Calculated properties

Q: What does mBJ give for indium at the hafnium position (In(Hf)) in HfZrO4 (hafnium zirconate) (Pban, orthorhombic) (1 in 4)?
A: The calculated width of the largest electronic gap close to EF is 4.993 eV and the calculated occupied-unoccupied gap is 0.000 eV.

Q: What does LDA give for a neutral O vacancy in ZrO2 (P42/nmc) (24-atom cell)?
A: The calculated width of the largest electronic gap close to EF is 2.771 eV and the calculated occupied-unoccupied gap is 0.938 eV.
Measurements on undoped ZrO2 (tetragonal, P42/nmc) find a band gap of 5.8 eV.

Task: estimate the PBE result for NaS2 (disodium tetrasulfide) (I-42d, tetragonal).
Answer: calculated width of the largest electronic gap close to EF 2.016 eV and calculated occupied-unoccupied gap 2.016 eV

Task: estimate the HSE06@PBE result for neutral arsenic on the gallium site (As(Ga)) (next to 4 P) in Ga2AlP2As (Imm2, orthorhombic) (30-atom cell).
Answer: calculated width of the largest electronic gap close to EF 0.891 eV and calculated occupied-unoccupied gap 0.837 eV

Task: estimate the HSE03 result for wurtzite MgO (P63mc).
Answer: calculated width of the largest electronic gap close to EF 4.911 eV and calculated occupied-unoccupied gap 4.911 eV
As measured, MgO (rock-salt, Fm-3m) has a band gap of 7.8 eV (approximate).

Q: What does HSE06@PBE give for germanium at the phosphorus position (Ge(P)) in TlInP2S7 (C2, monoclinic) (25% Ge) (remark: doubtful)?
A: The calculated width of the largest electronic gap close to EF is 1.430 eV.

Task: estimate the HSE06 result for aluminum at the tin position (Al(Sn)) (site 2 of 2) in SnSi4 (Cm, monoclinic) (1 in 6).
Answer: calculated width of the largest electronic gap close to EF 0.341 eV and calculated occupied-unoccupied gap 0.000 eV

Q: What does rev-vdW-DF2 give for Ag substituting for Cd in Cd2ZnTe3 (Cm) (1 in 10)?
A: The calculated width of the largest electronic gap close to EF is 0.594 eV and the calculated occupied-unoccupied gap is 0.000 eV.

Task: estimate the PBE result for a neutral vacancy on the fluorine sublattice (V(F)) in CsRbFCl (P4mm, tetragonal) (32-atom cell).
Answer: calculated width of the largest electronic gap close to EF 4.382 eV and calculated occupied-unoccupied gap 0.000 eV

Q: What does PBE give for a neutral vacancy on the nitrogen sublattice (V(N)) in AlGaN2 (R-3m, rhombohedral) (52-atom cell)?
A: The calculated width of the largest electronic gap close to EF is 1.789 eV and the calculated occupied-unoccupied gap is 0.000 eV.

Task: estimate the HSE06@PBE result for SnSiS2Se2 (Pm, monoclinic).
Answer: calculated width of the largest electronic gap close to EF 0.654 eV and calculated occupied-unoccupied gap 0.654 eV

Task: estimate the HSE06 result for PdSeS (Pca2_1, orthorhombic).
Answer: calculated width of the largest electronic gap close to EF 0.816 eV and calculated occupied-unoccupied gap 0.816 eV
Experiment gives PdSeS (alloy, Pbca) a band gap of 0.65 eV.

Task: estimate the r2SCAN result for silver at the zinc position (Ag(Zn)) in MgZnSe2 (R3m, rhombohedral) (1 in 7) (remark: doubtful: the moment doesn't fit the electron count, so bands are partly filled on this k-mesh).
Answer: calculated width of the largest electronic gap close to EF 2.034 eV and calculated occupied-unoccupied gap 0.000 eV

Task: estimate the HSE06@PBE result for InGa2Al3P6 (P31m, trigonal).
Answer: calculated width of the largest electronic gap close to EF 2.456 eV and calculated occupied-unoccupied gap 2.456 eV

Task: estimate the HSE06@PBE result for C substituting for N (site 3 of 4) in α-Si3N4 (P31c) (1 in 16).
Answer: calculated width of the largest electronic gap close to EF 3.281 eV, calculated occupied-unoccupied gap 2.015 eV, total magnetization of the cell 1 μ_B and largest atomic spin magnetic moment 0.231 μ_B
As measured, undoped Si3N4 (P31c) has an optical gap of 5.6 eV (powder, diffuse reflectance edge).

Q: What does PBEsol give for a neutral vacancy on the oxygen sublattice (V(O)) (site 3 of 4) in ScInSi2O7 (C2, monoclinic) (33-atom cell)?
A: The calculated width of the largest electronic gap close to EF is 3.046 eV and the calculated occupied-unoccupied gap is 3.046 eV.

Q: What does HSEsol give for Y2Sc3InN6 (Pm, monoclinic)?
A: The calculated width of the largest electronic gap close to EF is 2.073 eV and the calculated occupied-unoccupied gap is 2.073 eV.

Q: What does LDA give for germanium at the gallium position (Ge(Ga)) in CdZnGa4O8 (F-43m, cubic) (1 in 8)?
A: The calculated width of the largest electronic gap close to EF is 1.648 eV and the calculated occupied-unoccupied gap is 0.000 eV.

Task: estimate the HSE06@PBE result for 2H-molybdenum(IV) telluride.
Answer: calculated width of the largest electronic gap close to EF 1.094 eV and calculated occupied-unoccupied gap 1.094 eV
In the lab, it shows a band gap of 0.94 eV (room-temperature photoluminescence).

Task: estimate the r2SCAN result for neutral interstitial xenon (Xe(i)) in BeBr2 (beryllium dibromide) (Ibam, orthorhombic) (30-atom cell).
Answer: calculated width of the largest electronic gap close to EF 5.463 eV and calculated occupied-unoccupied gap 5.463 eV

Q: What does HSE06+D3(BJ) give for a neutral vacancy on the silicon sublattice (V(Si)) (site 1 of 2) in GeSi2N4 (P2_1/m, monoclinic) (28-atom cell)?
A: The calculated width of the largest electronic gap close to EF is 2.606 eV, the calculated occupied-unoccupied gap is 0.000 eV and the largest atomic spin magnetic moment is 0.785 μ_B.

Q: What does r2SCAN give for Cd2SSe (R3m, rhombohedral)?
A: The calculated width of the largest electronic gap close to EF is 1.082 eV and the calculated occupied-unoccupied gap is 1.082 eV.

Q: What does LDA give for Sb substituting for Sn in half-Heusler HfNiSn (F-43m) (1 in 8)?
A: The calculated width of the largest electronic gap close to EF is 0.445 eV and the calculated occupied-unoccupied gap is 0.000 eV.
Experiment gives HfNiSn (half-Heusler, F-43m) a band gap of 0.22 eV (approximate, undoped).

Task: estimate the PBE result for a neutral vacancy on the titanium sublattice (V(Ti)) (site 2 of 2) in HfTi3O8 (P-4m2, tetragonal) (48-atom cell).
Answer: calculated width of the largest electronic gap close to EF 1.976 eV and calculated occupied-unoccupied gap 0.000 eV